First-principles data

Within PBEsol ΔSCF, scaled to measurement, SrZrO3 [Pnma] is found to have an estimated E_abs (Ce³⁺, lowest 4f→5d) of 3.93 eV.
ZnPSeS2 [C2/m] was studied in r2SCAN+D4, where its bulk modulus equals 32 GPa.
Within the study of a defect (r2SCAN, against HSE06's band edges), the H_i defect in zinc carbodiimide [I-42d] is found to have a defect formation energy at mid-gap under the most favorable growth conditions of 1.73 eV.
Cd5Se8Tl2 [I-4m2] was studied in G0W0@r2SCAN (with r2SCAN's spin-orbit coupling added), where its calculated Eg^dir (G0W0+SOC) equals 1.14 eV and its calculated energy of the minimum direct gap above Eg in G₀W₀ with SO coupling equals 0.00 eV.
CuS3ScSr [Cmcm] was studied in r2SCAN, where its total magnetic moment per atom equals 0.0 μ_B/atom.
Within r2SCAN, the (110) surface of Sm3TmO6 [Ia-3] (remark: from the mean of two faces 0.6 eV apart; 4f levels left out) is found to have an IE (semilocal DFT) of 5.03 eV and an electron affinity χ from a semilocal functional of 0.96 eV.
The (021) surface plane of gadolinium scandium oxide [Pnma] was studied in r2SCAN, where its surface energy σ equals 1.6 J/m².
Within r2SCAN+rVV10, BaNd2S4 [Pnma] is found to have a volume per atom of 27 Å3/atom.